First-principles data

Formula	Symmetry	Case	observed	Theory	Result
LiHSe	Ama2	-	-	PBE0	theoretical minimum vertical band gap 4.469 eV
KNa₂Au₃SbP	R3m	+0.8% biaxial strain in the (0001) plane	-	r2SCAN meta-GGA	theoretical minimum vertical band gap 0.795 eV
InGaN2	R-3m	-	In0.5Ga0.5N (alloy, wurtzite, P63mc): band gap = 1.75 eV (film, 295 K, optical absorption)	HSE06 hybrid DFT	theoretical minimum vertical band gap 1.839 eV
Be₂Sn₂P₃Sb	C2	-	-	TPSSh	theoretical minimum vertical band gap 1.057 eV
wurtzite CdSe	P6₃mc	-0.75% uniaxial strain along [11-20]	unstrained CdSe (hexagonal, P63mc): band gap = 1.74 eV	optB86b-vdW	theoretical minimum vertical band gap 0.455 eV
orthorhombic SiS₂	-	-	-	r2SCAN+rVV10	theoretical minimum vertical band gap 3.476 eV
Cd₂HgZn₃O₆	P3m1	-	-	HSE06 hybrid DFT	theoretical minimum vertical band gap 0.564 eV; harmonic mean of the directional hole effective masses 0.747 m_0
SeOF₂	P1	at 2 GPa	-	r2SCAN+D3(BJ)	theoretical minimum vertical band gap 4.799 eV
B3 BeS	-	-2% uniaxial strain along [001]	-	HSE06 hybrid DFT	theoretical minimum vertical band gap 6.847 eV
Sn₃S₂Se₄	P3m1	+1% uniaxial strain along [0001]	-	rVV10	theoretical minimum vertical band gap 0.597 eV
Sn₂Ge₂S₃Se	Cm	-	-	HSE06 hybrid DFT	theoretical minimum vertical band gap 0.207 eV
GaAl₂P₂As	P3m1	+0.75% biaxial strain in the (0001) plane	-	PBEsol+SOC	theoretical minimum vertical band gap 1.414 eV
H₃BOF₄	P1̄	at 3 GPa	-	DD-r2SCANH	theoretical minimum vertical band gap 14.97 eV
Rb₂Ag₂ThS₄	C2/m	-	-	rev-vdW-DF2	theoretical minimum vertical band gap 1.501 eV
Ga₆Se₅S	P3m1	+2.4% uniaxial strain along [1-100], other dimensions held	-	MGGAC	theoretical minimum vertical band gap 2.054 eV
Li₄Sr₃SnSiN₆	Cm	-	-	HSE06 hybrid DFT	theoretical minimum vertical band gap 3.350 eV